Computed values

Compound	Space group	System	experimental value	Theory	Remark	Result
CuPtSb(110)	Cmce, No. 64	film 9.8 angstroms in thickness	-	optPBE-vdW	-	computed band gap E_g 0.0 eV
Mg2Pd2In3	C2/m, No. 12	-	-	MACE-MPA-0 (machine-learned potential)	-	G_VRH 20.81 GPa; Hill-averaged Young's modulus 56.36 GPa; Poisson's ratio (Voigt–Reuss–Hill average) 0.354; longitudinal acoustic velocity (polycrystalline average) 3.666 km s⁻¹; polycrystalline shear wave velocity 1.743 km s⁻¹; θ_D from the mean sound velocity 211.7 K
wolframite-type ScNbO4	-	zinc-for-niobium substitution, 1/4 substitution	-	mBJ	-	computed ε(lowest unoccupied) − ε(highest occupied) 0.596 eV
ordered Ga0.5Al0.5P(001)	P2/m, No. 10	film 19.4 angstroms in thickness	-	r2SCAN+D3(BJ)-ATM	-	ionization potential 4.9 eV
Hf2Cr3Al	R-3m, No. 166	germanium-for-aluminum substitution, 1/4 substitution	-	DFT-HSE06	-	DOS within ~0.4 eV of E_F 0.715 states/eV per atom
KO	Cmce, No. 64	-	volume = 19.10 Å³/atom (diffraction)	DFT-HSE06	-	atomic volume 19 Å3/atom
Co2ZnSi	Fm-3m	(110) surface, 5.9 Å film	-	DFT-r2SCAN	-	average nearest-neighbor distance 2.369 Å; slab thickness d between the centres of the outermost atoms 4.650 Å; minimum interatomic distance 2.325 Å
Ni4Zn	I4/m	(100) surface, 8.3 Å film	-	DFT-r2SCAN	-	average nearest-neighbor distance 2.396 Å; slab thickness d between the centres of the outermost atoms 7.503 Å; minimum interatomic distance 2.325 Å
Cd5HgTe6	P31m, No. 157	-	-	DFT-PBEsol	-	CBM effective mass 0.04 m₀
Ta2NbC3(10-10)	P-3m1, No. 164	film 10.9 angstroms in thickness	-	DFT-r2SCAN	-	DOS within ~0.2 eV of E_F 0.356 states/eV per atom
Sr2Ga3	C2/c	Al substituting for Ga (site 3 of 3), 1 in 18	-	DFT-PBEsol	-	DOS within ~0.4 eV of E_F 0.619 states/eV per atom
PtGaSi	P4/nmm	(101) surface, 10.1 Å film	-	r2SCAN+rVV10	-	γ_surf 1.2 J/m2
RbPt2Se3	R-3m, No. 166	neutral platinum vacancy (4-fold site), 24-atom host supercell, chemical potentials taken from the elemental phases	-	DFT-HSE06	doubtful: it includes the strain energy of another functional's geometry	formation energy 2.8 eV
InGa4AlSb6	Pm, No. 6	neutral aluminum on the antimony site (site 5 of 6), 24-atom simulation cell	-	DFT-HSE06	-	computed maximum gap around the Fermi energy 0.554 eV; computed ε(lowest unoccupied) − ε(highest occupied) 0.000 eV
La2Sc3(11-20)	R-3m, No. 166	film 3.4 angstroms in thickness	-	r2SCAN+SOC	-	DOS within ~0.2 eV of E_F 2.714 states/eV per atom
Bi2Se2Te	Immm, No. 71	-	Bi2Se2Te (alloy, R-3m): band gap = 0.25 eV (ARPES at 10-80 K)	OFR2	-	computed band gap E_g 0.6 eV
FeBi2(101)	I4/mcm, No. 140	film 4.4 angstroms in thickness	-	DFT-r2SCAN	-	DOS within ~0.2 eV of E_F 0.608 states/eV per atom; spin polarization around the Fermi energy -14.83 %; maximum local spin moment 2.914 Bohr magnetons
MgCdHgZnS4	I-4, No. 82	-	-	DFT-PBEsol	-	density ρ 4.826 g/cm^3; average nearest-neighbor distance 2.393 Å; a-axis length 5.687 Å; lattice constant c 11.30 Å; Mg–neighbour distance averaged over the 4 closest atoms 2.440 Å; Cd–neighbour distance averaged over the 4 closest atoms 2.521 Å
FeCo2Ga	Fm-3m	-	-	DFT (LDA)	-	DOS within ~0.4 eV of E_F 0.694 states/eV per atom; spin polarization around the Fermi energy -35.01 %; maximum local spin moment 2.579 Bohr magnetons
Hf2TiNbSi8	C222	Ta substituting for Hf, 1 in 8	-	DFT-HSE06	-	substitution energy -0.1 eV
In2AlN2As	P3m1, No. 156	-	-	OFR2	-	DOS within ~0.4 eV of E_F 0.083 states/eV per atom
CaGa4O7	C2/c	Be substituting for Ga (site 2 of 2), 1 in 8	-	DFT-PBEsol	-	total spin magnetic moment of the cell 1 Bohr magnetons; maximum local spin moment 0.161 Bohr magnetons
Sr2Pd2Ag(100)	P4/mbm, No. 127	film 11.1 angstroms in thickness	-	DFT-PBEsol	-	DOS within ~0.2 eV of E_F 0.364 states/eV per atom
Ca2Al2O5	Ima2	Zn substituting for Ca, 1 in 8	-	DFT-HSE06	-	a-axis length 14.27 Å; lattice parameter b 5.383 Å; lattice constant c 5.226 Å; average bond length at the dopant site (7 nearest neighbors) 2.327 Å; change in cell volume per atom -1.186 %